stannite Cu₂HgSiTe₄, P = 3 GPa by HSE => lattice parameter along the a axis 6.051 Å, length of lattice vector c 11.70 Å, mass density 6.714 g/cc, mean nearest-neighbor separation 2.552 Å, distance from tellurium to the closest atom in its first coordination shell 2.508 Å, longest center-to-vertex distance in the Te coordination polyhedron 2.798 Å [lab value: Cu2HgSiTe4 (stannite, I-42m) at ambient pressure: density 6.551 g/cm³ (300 K, X-ray); Cu2HgSiTe4 (tetragonal, I-42m) at ambient pressure: a = 6.095 Å]
Cr₃Mo₃Si₂ in R3̄, P = 2.5 GPa by r²SCAN => lattice parameter along the a axis 6.639 Å, length of lattice vector c 16.19 Å, mass density 8.062 g/cc, mean nearest-neighbor separation 2.356 Å, distance from chromium to the closest atom in its first coordination shell 2.215 Å, longest center-to-vertex distance in the Cr coordination polyhedron 2.364 Å
Fe₃InSn₂ in P6/mmm, P = 12 GPa by GGA-PBEsol => lattice parameter along the a axis 5.109 Å, length of lattice vector c 4.219 Å, mass density 9.050 g/cc, mean nearest-neighbor separation 2.561 Å, distance from indium to the closest atom in its first coordination shell 2.554 Å, longest center-to-vertex distance in the In coordination polyhedron 2.554 Å
ordered Hf₀.₅Ti₀.₅Si₂ in F222, (001) biaxial strain, ε = +1.2% by r²SCAN => lattice parameter along the a axis 4.971 Å, b-axis length 8.523 Å, length of lattice vector c 8.693 Å, mass density 6.108 g/cc, mean nearest-neighbor separation 2.584 Å, distance from silicon to the closest atom in its first coordination shell 2.564 Å
Ba4FeRe2O12 in C2/m by PBE+U => lattice parameter along the a axis 9.956 Å, b-axis length 5.819 Å, length of lattice vector c 9.982 Å, β (conventional cell) 109.9 °
V₃Cr₄ in R3̄ by r²SCAN => lattice parameter along the a axis 10.79 Å, length of lattice vector c 4.995 Å, mass density 7.144 g/cc, mean nearest-neighbor separation 2.480 Å, distance from chromium to the closest atom in its first coordination shell 2.474 Å, longest center-to-vertex distance in the Cr coordination polyhedron 2.522 Å
CaCu2As2 in P4/nmm by r²SCAN => lattice parameter along the a axis 4.158 Å, length of lattice vector c 10.21 Å, mass density 5.969 g/cc, mean nearest-neighbor separation 2.568 Å
monoclinic NbTe2 in C2/m by r²SCAN => lattice parameter along the a axis 15.06 Å, b-axis length 3.694 Å, length of lattice vector c 9.605 Å, mass density 6.987 g/cc, mean nearest-neighbor separation 2.750 Å, β (conventional cell) 111.7 ° [lab value: a = 19.436, b = 3.645, c = 9.327 Å (single crystal, 295 K, single-crystal XRD, on the paper's own axes), density 7.6 g/cm³]
Sr₂CoPO₆ in Fm3̄m by GGA-PBEsol => lattice parameter along the a axis 7.478 Å, mass density 5.737 g/cc, mean nearest-neighbor separation 1.939 Å
BaLaN in P4/nmm by r²SCAN => lattice parameter along the a axis 4.622 Å, length of lattice vector c 9.052 Å, mass density 4.985 g/cc, mean nearest-neighbor separation 2.903 Å
ZrMn₆Ge₆ in P6/mmm, 120° magnetically ordered state by GGA-PBEsol => lattice parameter along the a axis 5.030 Å, length of lattice vector c 7.980 Å, mass density 8.134 g/cc, mean nearest-neighbor separation 2.495 Å [lab value: ZrMn6Ge6 (P6/mmm): a = 5.155, c = 8.126 Å (powder, X-ray diffraction)]
RbFeO₆I in P312 by HSE (remark: doubtful: two programs disagree under PBEsol) => lattice parameter along the a axis 5.005 Å